[HSEsol] Heusler Ru2MnSi (Fm-3m): spin moment per Mn atom = 3.61 μ_B
[optB88-vdW] hcp Tc (P63/mmc): lattice parameter a = 2.756 Å, unit-cell edge length c = 4.401 Å; vs experimental value: a = 2.74, c = 4.4 Å (cph)
[AM05] fluorite-type LaH2 (Fm-3m): enthalpy of formation = -0.61 eV atom⁻¹; vs experimental value: formation enthalpy -208 kJ/mol (roughly)
[r2SCANh] orthorhombic GeS: electronic part of the relative permittivity (εel) = 8.64; vs experimental value: electronic permittivity 14.8 (along c)
[HSE06+D3] InBr (Cmcm): static relative permittivity = 37.2; vs experimental value: static permittivity 34.7
[r2SCANh] chalcopyrite CuInSe2 (I-42d): T_Debye = 237 K; vs experimental value: Debye temperature 221.9 K (chalcopyrite)
[PBE0] CsBi4Te6 (C2/m): calculated band-gap energy = 1.38 eV; vs experimental value: band gap 0.1 eV (approximate value)
[vdW-DF3-opt2] Fe2(SeO3)3 (P63/m): lattice parameter a = 7.840 Å, unit-cell edge length c = 7.361 Å; vs experimental value: a = 7.872, c = 7.326 Å (single crystal, single-crystal X-ray diffraction)
[r2SCAN0] NaBa2Cu3S5 (C2/m): calculated band-gap energy = 2.52 eV
[r2SCAN+D4] PrLuSe3 (Cmcm): enthalpy of formation = -2.18 eV atom⁻¹
[r2SCAN with independent particles and r2SCAN's gap, at 589 nm] 3R-CuAlO2, based on the r2SCAN crystal structure: refractive index (RI) = 2.54, birefringence = 0.609
[hybrid DFT (HSE06)] tetragonal KN3 (I4/mcm): calculated lowest direct bandgap = 5.52 eV